DFT results

## Al20CrO48Y11 (F222)
DFT (r2SCAN) results
remark: the magnetic order is undecided
maximum atomic magnetic moment μ_max: 2.60 μB
μ0M: 0.04 T
E(lowest non-FM order) − E(FM): 0.0 meV per magnetic atom

## BiNi2SbO6 (P-1)
r2SCAN+U+rVV10 results
maximum atomic magnetic moment μ_max: 1.68 μB
μ0M: 0.00 T
E(lowest non-FM order) − E(FM): -36 meV per magnetic atom

## LaMnSi (P4/nmm)
DFT (r2SCAN) results
maximum atomic magnetic moment μ_max: 3.64 μB
E(lowest non-FM order) − E(FM): -146 meV per magnetic atom
measured: ordered moment 3.27 μB (powder, for Mn, 1.4 K, neutron diffraction)

## Fe3Y (P63/mmc)
DFT (r2SCAN) results
maximum atomic magnetic moment μ_max: 2.73 μB
μ0M: 1.20 T
magnitude of the spin polarisation P at the Fermi energy: 52 %
E(lowest non-FM order) − E(FM): 59 meV per magnetic atom
measured: Fe3Y (R-3m): ordered moment 1.77 μB (polycrystal, for Fe, 2 K, mean over Fe sites), saturation moment per atom 1.25 μB

## N4Y3Zr2 (P-3m1)
r2SCAN+rVV10 results
maximum atomic magnetic moment μ_max: 0.12 μB
μ0M: 0.00 T
magnitude of the spin polarisation P at the Fermi energy: 0.00 %

## LaZrSb (P4/nmm)
DFT (r2SCAN) results
remark: the magnetic order is undecided
maximum atomic magnetic moment μ_max: 0.22 μB
μ0M: 0.09 T
magnitude of the spin polarisation P at the Fermi energy: 2 %
E(lowest non-FM order) − E(FM): 2 meV per magnetic atom

## Ag8Al7O16W (P-3m1)
r2SCANh results
remark: the magnetic order is undecided
maximum atomic magnetic moment μ_max: 1.29 μB
μ0M: 0.10 T
E(lowest non-FM order) − E(FM): 5 meV per magnetic atom

## cubic titanium monoxide
DFT (r2SCAN) results
maximum atomic magnetic moment μ_max: 0.83 μB
μ0M: 0.00 T
magnitude of the spin polarisation P at the Fermi energy: 0.00 %
E(lowest non-FM order) − E(FM): -39.4 meV per magnetic atom